[LDA] CoFe3 (space group P4/mmm, tetragonal): computed band gap = 0.00 eV
[PBE0@PBE] NaLiSe (space group F-43m), -0.75% biaxial strain in the (001) plane: computed band gap = 4.07 eV
[HSE06@PBE] AlTaO4 (space group C2/m, monoclinic), +1.5% axial strain in the [010] direction: computed band gap = 5.92 eV
[HSE06] InAl2GaP3Sb (space group P1, triclinic), with the lattice vectors of InAl2GaAs3Sb: computed band gap = 1.13 eV
[LDA] LiNbO3 (space group P21/c): computed band gap = 3.34 eV; vs experiment: LiNbO3 (R3c): optical gap = 3.68 eV (direct, stoichiometric composition)
[HSE06@PBE] ZnTe (space group P63mc): computed band gap = 2.22 eV; vs experiment: ZnTe (F-43m): band gap = 2.39 eV (2 K)
[revPBE] RhPt2 (space group P-3m1), +1.5% biaxial strain in the (0001) plane: computed band gap = 0.00 eV
[PW91] In3PSb2 (space group Imm2), +0.75% uniaxial strain along [100]: computed band gap = 0.00 eV
[PBE] MgCdSe2 (space group R3m), on the lattice of MgZnSe2: computed band gap = 1.55 eV
[vdW-DF2] Mg2Zn3O5 (space group R3m, rhombohedral), at 2 GPa: computed band gap = 1.53 eV; vs experiment: Zn0.6Mg0.4O (alloy, wurtzite, P63mc): optical gap = 4.35 eV (film, 298 K, approximate, excitonic absorption edge, barrier layers, optical transmittance)
[PBE0@PBE] BaMgC2O6 (space group R-3c), at 16 GPa: computed band gap = 6.97 eV
[r2SCAN+rVV10] Hf2N2S (space group P63/mmc), -4.5% biaxial strain in the (0001) plane: computed band gap = 1.26 eV
[r2SCAN] Ni (space group Fm-3m): computed band gap = 0.00 eV; vs experiment: band gap = 0 eV (a metal, no gap)
[GFN1-xTB (tight binding)] α-Si3N4, -2% axial strain in the [1-100] direction: computed band gap = 5.21 eV; vs experiment: unstrained Si3N4 (P31c): optical gap = 5.6 eV (powder, diffuse reflectance edge)
[HSE06@PBE] BaSnZr2O6 (space group P4/mmm, tetragonal): computed band gap = 4.25 eV
[LDA] SiV2MoO10, 2D sheet, uniaxially strained in-plane by +0.75%, normal to a shortest lattice vector: computed band gap = 1.91 eV